How well do first-principles methods describe Cs2Ge2S5 (C2/c)?

Volume
- experiment: 31.46 Å³/atom (294 K, diffraction)
- calculated, r2SCAN+rVV10: 31.06 Å³/atom